First-principles data

Task: estimate the mTASK result for Al7As4Sb3 [R3].
Answer: m_e* 0.31 m_0

Task: estimate the HSE06 result for Ba2SnGeO6 [P4/mmm].
Answer: theoretical minimum direct band gap 2.108 eV

Q: What does rVV10 give for C14H9I [Pnma] (external pressure of 3 GPa) (remark: without LO-TO splitting)?
A: The ω_max(Γ) is 3148 cm⁻¹.

Task: estimate the MACE-MPA-0 (machine-learned potential) result for Ta3Cr4 [I4/mmm] (constrained to the Ta3Nb4 lattice).
Answer: G_Hill 30.68 GPa, modulus of elasticity (Hill average) 56.89 GPa, elastic constant C11 66.85 GPa, elastic constant C12 -26.68 GPa, elastic constant C13 -4.42 GPa and elastic constant C33 97.24 GPa

Q: What does HSE06 give for Pb4MgS5 [I4]?
A: The crystal density is 6.703 g/cm3, the average nearest-neighbor distance ⟨d_NN⟩ is 2.691 Å, the lattice parameter a is 9.207 Å, the lattice parameter c is 5.924 Å and the average distance from the Mg site to its 5 nearest neighbors is 2.624 Å.

Q: What does r2SCAN give for Ga5NP4 [Imm2]?
A: The formation energy is -0.44 eV atom⁻¹.

Q: What does r2SCAN give for Cs2InCl5 [P4/mmm] (-0.5% uniaxial strain along [100])?
A: The V/N is 36.0 Å^3/atom.

Q: What does HSE06 give for FeMoCo16 [C2/m]?
A: The theoretical bandgap is 0.00 eV.

Task: estimate the LDA result for Ta2Ti2BiSb [I4mm].
Answer: theoretical bandgap 0.00 eV

Task: estimate the PBEsol result for RuIrO4 [Pmn21] (-1.2% (001) biaxial strain).
Answer: energy relative to the unstrained structure 3.059 meV per atom and mean in-plane stress (negative in compression) -3.811 GPa

Q: What does PBEsol give for AuInTeSe [P4mm]?
A: The formation energy is -0.15 eV atom⁻¹.

Q: What does r2SCAN give for Cu2SiSe3 [Cc] (+1.5% (100) biaxial strain)?
A: The median optical excitation energy is 3.663 eV, the energy relative to the unstrained structure is 3.999 meV per atom and the mean in-plane stress (negative in compression) is 2.120 GPa.

Q: What does GAM give for MgHg4Zn3S8 [P3m1]?
A: The m_e* is 0.13 m_0.

Task: estimate the r²SCAN+D3(BJ) result for SiSe2 [P-3m1].
Answer: V/N 21.5 Å^3/atom
In the lab, SiSe2 (Ibam) shows a volume of 28.28 Å³/atom (diffraction).

Task: estimate the r2SCAN result for L12 Fe3Pt (two-up, one-down spin sequence).
Answer: density of states within about 0.2 eV of the Fermi energy 1.198 states/eV per atom, average Fermi velocity 2.208 10⁵ m/s, spin polarisation near the Fermi level 31.82 %, largest atomic spin magnetic moment 2.930 Bohr magnetons and energy difference E − E(ferromagnetic start) 293.5 meV per Fe atom
When Fe3Pt (Cu3Au type, Pm-3m) is measured, the ordered moment is 2.7 μB (for Fe, 4.2 K, atomically ordered).

Task: estimate the LDA result for InGa7Se5S3 [P3m1].
Answer: theoretical bandgap 0.86 eV

Q: What does PBEsol+SOC give for Ti2FeN [P63/mmc]?
A: The density of states within about 0.2 eV of the Fermi energy is 0.564 states/eV per atom, the largest atomic spin magnetic moment is 0.822 Bohr magnetons and the largest single-atom μ_orb (magnitude) is 0.023 Bohr magnetons.

Task: estimate the HSE06 result for B11 TiAu [P4/nmm] (+2% (001) biaxial strain).
Answer: theoretical bandgap 0.00 eV

Q: What does r²SCAN+rVV10 give for C34H20F4O2 [P-1] (at 6 GPa)?
A: The theoretical minimum direct band gap is 1.006 eV.

Task: estimate the r2SCAN result for Re5In [Cmmm].
Answer: density of states within about 0.2 eV of the Fermi energy 0.938 states/eV per atom, G_Hill 82.20 GPa, modulus of elasticity (Hill average) 225.5 GPa, polycrystalline Poisson's ratio ν (Hill average) 0.372, aggregate compressional wave velocity V_P 4.645 km s⁻¹ and polycrystalline transverse sound velocity 2.099 km s⁻¹

Q: What does MACE-MPA-0 (machine-learned potential) give for TlYbBr3 [Pm-3m] (constrained to the CsYbBr3 lattice)?
A: The G_Hill is 8.82 GPa, the modulus of elasticity (Hill average) is 22.93 GPa, the elastic constant C11 is 43.46 GPa, the elastic constant C12 is 6.85 GPa, the elastic constant C44 is 5.15 GPa and the polycrystalline Poisson's ratio ν (Hill average) is 0.299.

Task: estimate the r²SCAN+D3(BJ) result for CdAs2S4 [R-3m].
Answer: formation energy -0.29 eV atom⁻¹

Q: What does HSE06 give for Cs6AgAuO2 [P-6m2]?
A: The theoretical bandgap is 2.30 eV.

Q: What does optB88-vdW give for Pd8Pb2Bi [C2/m] (remark: doubtful: it includes the strain energy of another functional's geometry)?
A: The formation energy is -0.21 eV atom⁻¹.